Calculated properties

With GGA-PBEsol, we obtain for tetragonal europium(III) vanadate (space group I41/amd, No. 141) a net magnetic moment of 1.00 μB per atom.

With GGA-PBEsol, we obtain for InGa4Al3N8 (space group Cm) (+2% uniaxial strain along [001]) a calculated smallest direct gap of 1.652 eV.

With GGA-PBE, we obtain for Tl4AgScH8 (space group Cmmm, No. 65) a volume of 17.4 Å³ per atom.

With GGA-PBE, we obtain for InSrN (space group P42/mmc, No. 131) a formation energy of -0.15 eV per atom.

Calculations on GaAlO3 (space group R32, No. 155) (+1.2% uniaxial deformation along [0001]) with PET-OMAD-S+D3(BJ) (machine-learned potential) yield a volume of 9.1 Å³ per atom.

Calculations on Co6ZrNiGe5 (space group P-6m2, No. 187) with rev-vdW-DF2 yield a net magnetic moment of 0.03 μB per atom.

Calculations on a sheet of moly disulfide (MoS2) with LDA yield a calculated smallest direct gap of 1.867 eV.

Calculations on hexagonal perovskite rubidium nickel trichloride ((0001)-plane biaxial strain: -0.75%) with r²SCAN (remark: doubtful) yield a mean electron effective mass of 5.00 electron masses.

With LDA, we obtain for Ge7Si (space group P3m1, No. 156) (-2.25% uniaxial deformation along [11-20]) (remark: doubtful: differences from other cells or methods may come from unequal k-meshes, smearings or other settings) a lowest optical phonon at the zone centre (negative if imaginary) of 51.42 cm⁻¹.

With BLYP, we obtain for GeSi2 (space group P3m1, No. 156) a calculated smallest direct gap of 0.547 eV.

Calculations on ScInAlN3 (space group C2/m, No. 12) with PET-OMAD-S (machine-learned potential) yield a volume of 10.7 Å³ per atom.

With GGA-PBE, we obtain for Fe9Ga2Al (space group I4/mmm, No. 139) a calculated band gap of 0.00 eV.

With PET-OMAD-S (machine-learned potential), we obtain for InB2N3 (space group Cmc21) (+1.5% biaxial strain in the (100) plane) an energy relative to the unstrained cell of 7.774 meV/atom and a mean in-plane stress, positive in tension of 9.598 GPa.

With PBE+D3(BJ), we obtain for Si2CGe (space group Pmn21, No. 31) (strained +2.4% in shear between [001] and [010]) a density of states within about 0.2 eV of the Fermi level of 0.130 states/eV per atom.

Calculations on NaLiNb2O6 (space group R3, No. 146) with GGA-PBE yield a lattice constant a of 5.393 Å, a lattice constant c of 14.01 Å, a density of 4.402 g/cm³, a mean distance to the nearest neighbour of 1.960 Å, a shortest distance from Na to its first shell of neighbours of 2.329 Å and a longest distance from Na to its first shell of neighbours of 2.519 Å.

With GGA-PBEsol, we obtain for Al2AsSb (space group C222, No. 21) (remark: without LO-TO splitting) a highest zone-center phonon frequency of 360 cm⁻¹.

Calculations on CaF2 (space group Pmc21) with r²SCAN (remark: doubtful: it includes the strain energy of another functional's geometry) yield a formation energy of -4.05 eV per atom. Experiment gives CaF2 (Fm-3m) a formation enthalpy of -290.3 kcal/mol.

Calculations on Mg2Pt3O8 (space group P63mc, No. 186) with GGA-PBEsol yield a hole mass (harmonic mean over directions) of 4.194 m_e, a shear modulus (Hill average) of 56.16 GPa, a Young's modulus (Hill average) of 148.4 GPa, an elastic constant C11 of 297.6 GPa and an elastic constant C12 of 140.1 GPa.

Calculations on FeCoPt2 (space group Cmmm, No. 65) (strained +3% in shear between [001] and [010]) with EAM (force field) yield an energy relative to the unstrained cell of 3.350 meV/atom and a shear stress of 2.786 GPa.

With r²SCAN, we obtain for MnP-type iridium monosilicide a formation energy of -0.73 eV per atom. Measurements on IrSi (Pnma) find a formation enthalpy of -134 kJ/mol, or -0.694 eV/atom (298 K).

With PET-MAD-S 1.6 (machine-learned potential), we obtain for cubic indium monophosphide (space group F-43m, No. 216) ((110)-plane biaxial strain: +2.4%) a volume of 26.5 Å³ per atom. When unstrained InP (F-43m) is measured, the volume is 25.41 Å³/atom (diffraction).

With WC, we obtain for Sc2GaN3 (space group I4/mmm, No. 139) a volume of 10.8 Å³ per atom.

Calculations on Na3LiNiO3 (space group Cc, No. 9) with PBE+U yield a largest spin moment on one atom of 1.610 μB.

Calculations on Pb3HfZrTiO9 (space group P3m1, No. 156) ((0001)-plane biaxial strain: -1%) with r²SCAN yield a lattice constant a of 5.710 Å, a lattice constant c of 7.217 Å, a density of 8.827 g/cm³, a mean distance to the nearest neighbour of 2.076 Å, a shortest distance from Ti to its first shell of neighbours of 1.903 Å and a strain normal to the (0001) plane of 0.772 %.